Computed values

formula; space group; case; theory; remark; calculated band gap [eV]; experiment
RbCd2BO3F2; R32; -; mBJ; -; 5.29; -
MgTe; Fm-3m; +2% uniaxial strain along [111]; GW (G₀W₀@PBEsol); -; 1.10; unstrained MgTe (zincblende, F-43m): band gap = 3.4 eV (direct, low temperature)
Mn2HgSi; Pmmm; on the lattice of Mn2HgGe; PBEsol; -; 0.00; -
Ta3SbO10; P4mm; -; LDA; -; 1.36; -
InGaO3; Cm; +1.5% uniaxial strain along [010]; HSE06@PBE; -; 2.70; unstrained InGaO3 (β-Ga2O3 type, C2/m): band gap = 3.3 eV (approximate)
KLaTe2; R-3m; +1% uniaxial strain along [1-100]; HSE06@PBE; -; 2.26; -
W2In2PSi; Amm2; -; LDA; -; 0.00; -
rock-salt PbS; -; at 3 GPa; GW (G₀W₀@PBE); -; 0.54; PbS (NaCl type, Fm-3m) at ambient pressure: band gap = 0.42 eV
ZrReSi; P-62m; -; AM05; -; 0.00; -
Sc2GeSiO7; Cm; -; HSE06; -; 6.54; -
Nb3V3As2; R32; +0.8% uniaxial strain along [11-20]; r²SCAN; -; 0.00; -
GaBP2; P3m1; -; HSE06@PBE; -; 1.07; -
YGaN2; R-3m; -; WC; -; 1.46; -
InS; -; freestanding sheet, on the lattice of InSe; PBE0@PBE; -; 3.30; -
Ge5Si; Imm2; +1.5% biaxial strain in the (001) plane; optB86b-vdW; -; 0.00; -
LaYCu2Sb4; P4mm; +2.4% biaxial strain in the (110) plane; r2SCAN+rVV10; -; 0.00; -
SnSi2O6; C2; -; HSE06; -; 5.22; -
Pb2FeNbO6; Fm-3m; spins ferromagnetic; rSCAN; -; 0.40; PbFe0.5Nb0.5O3 (perovskite, Cm): band gap = 2.55 eV (powder, UV-Vis spectroscopy)
SnGeSi4; P3m1; +1.5% uniaxial strain along [1-100]; PBEsol; doubtful: the gap is so narrow that the bands may be crossed or inverted; 0.03; -
wurtzite GaN; P63mc; -; revPBE; -; 1.68; band gap = 3.4 eV (wurtzite, at Γ)
Sc4Fe2InAl; Pmmm; -; PBEsol; -; 0.00; -
β-Si3N4; -; -; optB88-vdW; -; 4.39; Si3N4 (amorphous): band gap = 5.0 eV (approximate value)
Ga5AlN6; Cm; -3.6% uniaxial strain along [010]; LAK; -; 2.77; -
Cd4S2SeTe; Cm; +3% uniaxial strain along [010]; PBE; -; 0.76; -